crystal & space group & system & experiment & functional & remark & result \\
\hline
orthorhombic O2 Ti1 & Cmmm, No. 65 & vanadium replacing Ti (site 2 of 2), 1-in-8 doping, with +3% equibiaxial strain parallel to (110) & - & LDA & - & energy of substitution 2.55 eV \\
orthorhombic ordered Hf$_{0.5}$Ti$_{0.5}$Ge & Amm2, No. 38 & - & - & PET-MAD-S 1.6 (machine-learned potential) & - & compression modulus 119 GPa \\
(100)-oriented tetragonal Ge1 Mo1 Si1 surface & I4mm, No. 107 & 6.6 Å thick film & - & GGA-PBE & - & electron work function 4.62 eV \\
beta1-NiZn & P4/mmm & - & - & GGA-PBEsol & - & DOS within ~0.2 eV of E$_F$ 0.297 states/eV per atom \\
orthorhombic Cl6 Cs2 Ge1 Hg1 & Amm2, No. 38 & Hg$_{\mathrm{i}}^{0}$ defect, simulation box of 30 atoms & - & GGA-PBE & - & DOS within ~0.4 eV of E$_F$ 0.056 states/eV per atom \\
tetragonal ordered Ga$_{0.25}$Al$_{0.75}$Sb & P$\bar{4}$m2, No. 115 & - & - & LDA & - & unit-cell edge length a 4.328 Å; unit-cell edge length c 12.20 Å \\
CdZn5 & P-6m2 & neutral Zn vacancy (site 3 of 3), 24-atom cell, Cd-rich & - & PET-OMAD-S (machine-learned potential) & - & ΔE$_f$ 0.38 eV \\
cubic Ba & Im$\bar{3}$m, No. 229 & - & Poisson's ratio 0.28 (bcc, polycrystal, derived from measured elastic moduli), longitudinal speed of sound 2080 m/s (bcc, 293 K), transverse speed of sound 1160 m/s (W type (bcc)), Debye temperature 109 K (bcc, 298 K, from elastic constants) & r²SCAN & - & Voigt-Reuss-Hill Poisson ratio ν$_{VRH}$ 0.212; polycrystalline P-wave velocity 2.174 km s⁻¹; transverse wave speed c$_T$ in a polycrystalline solid 1.314 km s⁻¹; Debye temperature from elastic constants 107.6 K \\
Pt2STe & R3m & sheet, 2 layers & - & PBE+D3(BJ) & doubtful & electron work function 4.60 eV \\
Y2GeI2 & R-3m & sheet, 3 layers & - & r2SCAN0 & - & electron affinity 3.86 eV \\
trigonal Cd1 Mg3 Se6 Zn2 & P3m1, No. 156 & - & - & LDA & - & compression modulus 57 GPa \\
(11$\bar{2}$0)-oriented trigonal Al1 As1 In1 P1 surface & P3m1, No. 156 & 4.1 Å thick film & - & HSE06@PBE & - & electron affinity 3.40 eV \\
zinc-blende InP & F-43m & (110) surface, 12.6 Å film & bulk InP (F-43m): band gap 1.35 eV (300 K) & GGA-PBE & - & calculated min. direct gap 1.012 eV \\
Pt2GeSi & Pmc21 & (010) surface, 12.2 Å film & - & r²SCAN & doubtful: it includes the strain energy of another functional's geometry & γ$_{surf}$ 1.82 J m⁻² \\
Ti3CN2 & P-3m1 & (10-10) surface, 10.5 Å film & - & GGA-PBE & - & DOS within ~0.2 eV of E$_F$ 0.404 states/eV per atom \\
(110)-oriented fcc Cu surface & - & 13.9 Å thick film & work function 4.48 eV (single crystal, (110) face, photoelectric yield) & PBE+D3(BJ) & - & electron work function 4.34 eV \\